Q: What does DFT (PBEsol) give for Y3SbO6 (R-3)?
A: The V/N is 15.0 Å^3/atom.

Task: estimate the hybrid DFT (HSE06) result for wolframite-type MgWO4 (P2/c).
Answer: calculated largest energy gap near the Fermi level 4.955 eV and calculated E_gap (HOMO-LUMO) 4.955 eV
When MgWO4 (P2/c) is measured, the band gap is 4.95 eV (77 K, excitation threshold of thermally stimulated luminescence).

Q: What does vdW-DF2 give for a MgCuP(11-20) slab (P63mc) (9.9 Å slab) (remark: doubtful: the cells may differ in a second way, such as a distortion that only some of them made, so their differences needn't come from the stated change)?
A: The electron affinity χ is 3.72 eV.

Task: estimate the DFT-LDA result for Be2SnGeP4 (I-4).
Answer: electron effective mass m* 0.35 m₀

Q: What does DFT (r2SCAN) give for NiSbAs (Pmn21)?
A: The DOS within ~0.2 eV of EF is 0.385 states/eV per atom.

Task: estimate the evGW0@r2SCAN result for InAl4P2As3 (I-4m2).
Answer: calculated largest energy gap near the Fermi level 1.827 eV and calculated E_gap (HOMO-LUMO) 1.827 eV

Q: What does hybrid DFT (HSE06) give for a ZrHgS2(11-20) slab (R-3m) (5.4 Å slab)?
A: The valence band maximum below the vacuum level is 5.33 eV.

Task: estimate the PET-OMat-S (machine-learned potential) result for K2AgCoH6 (P-3m1).
Answer: B0 28 GPa

Q: What does MACE-MPA-0 (machine-learned potential) give for a neutral Sb vacancy (site 1 of 3) in Al5P2Sb3 (R3m) (70-atom cell, from the pure elements)?
A: The defect formation energy is 2.20 eV.

Q: What does MACE-MPA-0 (machine-learned potential) give for the (11-20) surface of Fe5Pt (R-3m) (5.8 Å film) (remark: not the ground state)?
A: The surface formation energy is 1.28 J m⁻².

Task: estimate the DFT (PBEsol) result for Mn5Co (P-62m).
Answer: calculated E_gap 0.00 eV

Task: estimate the TM result for a neutral zinc vacancy defect in MgZn3Se4 (P-43m) (supercell size: 32 atoms, reference: pure elements) (remark: doubtful: it includes the strain energy of another functional's geometry).
Answer: defect formation energy 3.41 eV

Task: estimate the hybrid DFT (HSE06) result for the (001) surface of PdAu2Cu2Zn2 (C2/m) (12.5 Å film) (remark: doubtful: it includes the strain energy of another functional's geometry).
Answer: surface formation energy 1.27 J m⁻²

Task: estimate the HSE12s result for A-type Gd2O3.
Answer: cell spin magnetic moment 84 μB and max. atomic spin moment ms 6.940 μB

Q: What does DFT (PBEsol) give for substitutional titanium on the lanthanum site in KLaS2 (R-3m) (substitution level 1/7)?
A: The ΔE_sub is 3.06 eV.

Q: What does DFT-LDA give for a MnSe2O5(001) slab (C2/c) (7.6 Å slab)?
A: The magnetic moment per atom is 0.62 μB/atom.

Q: What does hybrid DFT (HSE06) give for Hf2RuAu6 (C2/m)?
A: The DOS within ~0.2 eV of EF is 0.282 states/eV per atom.

Q: What does DFT (r2SCAN) give for LaY3Ru4Pb4Si4 (Cm)?
A: The V/N is 21.3 Å^3/atom.

Task: estimate the hybrid DFT (HSE06) result for an Au3Ag2Zn2(001) slab (C2/m) (6.3 Å slab) (remark: doubtful).
Answer: DOS within ~0.2 eV of EF 0.342 states/eV per atom

Task: estimate the hybrid DFT (HSE06) result for a slab cut parallel to the (101) plane of TaCu (~10 Å slab cut parallel to {221} of the cubic parent structure, with Ag occupying the outermost Cu sites).
Answer: calculated E_gap 0.00 eV

Task: estimate the PET-OMat-S (machine-learned potential) result for Nb4SnAuC2 (C2/m).
Answer: formation energy -0.48 eV per atom

Q: What does DD-r2SCANH give for a neutral indium vacancy defect (site 1 of 2) in CaIn2SnO6 (R3) (supercell size: 30 atoms)?
A: The cell spin magnetic moment is 3 μB.

Q: What does DSH give for substitutional antimony on the tellurium site (3-fold site) in BiTeO4 (P1) (substitution level 1/8)?
A: The calculated E_gap (HOMO-LUMO) is 1.754 eV, the cell spin magnetic moment is 1 μB and the max. atomic spin moment ms is 0.175 μB.

Task: estimate the DFT (r2SCAN) result for a vacancy-ordered double perovskite Rb2PdBr6(110) slab (3.6 Å slab).
Answer: surface formation energy 0.14 J m⁻²

Task: estimate the DFT-LDA result for an atomically thin sheet of VSCl (C2/m) (number of layers: 2).
Answer: workfunction 5.38 eV

Q: What does MACE-MPA-0 (machine-learned potential) give for SrIrO4 (C2/c) (remark: without LO-TO splitting)?
A: The highest phonon wavenumber at q = 0 (without LO–TO splitting) is 687 1/cm.

Q: What does GAM give for MgTiAuAg (F-43m)?
A: The DOS within ~0.2 eV of EF is 0.582 states/eV per atom and the ⟨vF⟩ is 3.325 10⁵ m/s.

Task: estimate the DFT (r2SCAN) result for a MnPt2Al(110) slab (P4/mmm) (4.0 Å slab) (remark: not the ground state).
Answer: surface formation energy 1.77 J m⁻²

Q: What does DFT (r2SCAN) give for the (11-20) surface of Li4ZnN2 (R-3m) (5.4 Å film)?
A: The surface formation energy is 0.93 J m⁻².

Q: What does DFT (r2SCAN) give for a CoGe(100) slab (Pnma) (5.4 Å slab) (remark: doubtful: the reference from which the result counts may be unsound)?
A: The surface formation energy is 1.86 J m⁻².

Q: What does DFT (PBEsol) give for a neutral aluminum vacancy defect (site 3 of 3) in Ag7Al3 (P1) (30-site supercell, μ_Al at the Al-rich limit)?
A: The defect formation energy is 0.85 eV.

Task: estimate the DFT (PBEsol) result for a neutral Au vacancy in KTlAu2Te2 (P-3m1) (24-atom cell, from the pure elements).
Answer: defect formation energy 0.15 eV